V3GeN2 (P63/mmc) (on the lattice of Ti3GeN2) was studied in DFT-r2SCAN (remark: doubtful), where its net magnetic moment μ equals 0.33 μB per atom. TiWMoCo (Imm2) (+0.5% [010] uniaxial strain) was studied in DFT-PBEsol, where its net magnetic moment μ equals 0.26 μB per atom. Within DFT-PBEsol, FeCr2SnO6 (R3) is found to have a net magnetic moment μ of 0.20 μB per atom. Within PBEsol+SOC, Ni (Fm-3m) (+1.5% biaxial strain in the (110) plane, other dimensions held) is found to have a net magnetic moment μ of 0.62 μB per atom. Experimentally, unstrained Ni (fcc, Fm-3m) has a saturation moment per atom of 0.6 μB. Within v2-sregTM, Co3N (P6322) (spins ferromagnetic) is found to have a net magnetic moment μ of 0.79 μB per atom. Within DFT (LDA), bixbyite-type Fe2O3 is found to have a net magnetic moment μ of 0.97 μB per atom. Experiment gives Fe2O3 (γ (spinel structure), Fd-3m) a saturation moment per atom of 0.472 μB (1.3 to 4.2 K, ballistic magnetisation). Within DFT (LDA), MnNi2Ga (P4/mmm) is found to have a net magnetic moment μ of 1.03 μB per atom. Measurements on MnNi2Ga (Fm-3m) find a saturation moment per atom of 1.05 μB. RuCo6Ni (P4/mmm) was studied in PBEsol+SOC, where its net magnetic moment μ equals 1.27 μB per atom. Ba2MnWO6 (C2/m) (on the lattice of Sr2MnWO6) was studied in DFT-r2SCAN, where its net magnetic moment μ equals 0.50 μB per atom. Within WC, CrCo3 (I4/mmm) (remark: doubtful: the run may have ended in a false, metastable or unconverged electronic or spin state) is found to have a net magnetic moment μ of 0.00 μB per atom. Sc6IrCo5 (Cmmm) (+4.5% [001] uniaxial strain) was studied in DFT-r2SCAN, where its net magnetic moment μ equals 0.12 μB per atom. MnSbS2Br (C2/m) (-2% (001) biaxial strain) was studied in r2SCAN+rVV10, where its net magnetic moment μ equals 1.00 μB per atom. Within r2SCAN+D3(BJ), W2VS4Se2 (P3m1) (ferromagnetic configuration) is found to have a net magnetic moment μ of 0.11 μB per atom. UNiP2 (P4/nmm) was studied in DFT-PBEsol, where its net magnetic moment μ equals 0.27 μB per atom. FeGe2 (I4/mcm) (-0.75% [001] uniaxial strain) was studied in DFT-PBEsol, where its net magnetic moment μ equals 0.35 μB per atom. Within DFT (LDA), TiCo2Sn (P4/mmm) (+1% biaxial strain in the (001) plane, other dimensions held) is found to have a net magnetic moment μ of 0.34 μB per atom. In the lab, TiCo2Sn (Fm-3m) shows a net moment of 0.492 μB/atom (at 5 K, by SQUID magnetometry, on a polycrystal). Within rev-vdW-DF2, InMnI3 (C2/m) is found to have a net magnetic moment μ of 1.00 μB per atom. Within WC, LuVNO (P4/mmm) is found to have a net magnetic moment μ of 0.00 μB per atom. MnSn2 (I4/mcm) was studied in DFT-PBEsol, where its net magnetic moment μ equals 0.69 μB per atom. Within DFT-HSE06, TaFeNi2 (P4/mmm) (remark: doubtful: the cell isn't fully relaxed) is found to have a net magnetic moment μ of 0.22 μB per atom. HfCrIr6 (P4/mmm) was studied in DFT-PBEsol, where its net magnetic moment μ equals 0.06 μB per atom. Fe4CoNi15 (P4/mmm) (at 12 GPa) was studied in DFT-PBEsol, where its net magnetic moment μ equals 1.11 μB per atom. Within DFT (LDA), MnSnSe4 (P2/m) (90° spiral spin structure) is found to have a net magnetic moment μ of 0.00 μB per atom. CuAlF6 (P3) was studied in DFT-PBEsol, where its net magnetic moment μ equals 0.08 μB per atom. Within DFT-HSE06, Ba2FeTaO6 (P4/mmm) (P4/mmm atomic arrangement with 33% mixed pairs) is found to have a net magnetic moment μ of 0.50 μB per atom. Within vdW-DF-cx, Ba3IrO6 (C2/m) (-1.2% (010) biaxial strain) is found to have a net magnetic moment μ of 0.29 μB per atom. Within DFT-r2SCAN, VFe8 (I4/mmm) (+1.5% biaxial strain in the (001) plane) (remark: doubtful) is found to have a net magnetic moment μ of 1.93 μB per atom. Pt4NiAg (P4/mmm) (ferromagnetic configuration) was studied in DFT (LDA), where its net magnetic moment μ equals 0.19 μB per atom. CoFe3Ni4 (P4/mmm) was studied in SOGGA, where its net magnetic moment μ equals 1.48 μB per atom. Within rev-vdW-DF2, MnZr3O8 (R-3m) (with the lattice vectors of MnRh3O8) is found to have a net magnetic moment μ of 0.25 μB per atom. Within DFT-HSE06, MnCuCo4Sn2 (P4/mmm) (+0.75% (001) biaxial strain) (remark: doubtful: it relaxed to a cell whose proportions differ from the given one's by over 8%) is found to have a net magnetic moment μ of 1.36 μB per atom. Within MS-PBEl, ReNiSn (F-43m) (with the lattice vectors of MnNiSn) is found to have a net magnetic moment μ of 0.81 μB per atom.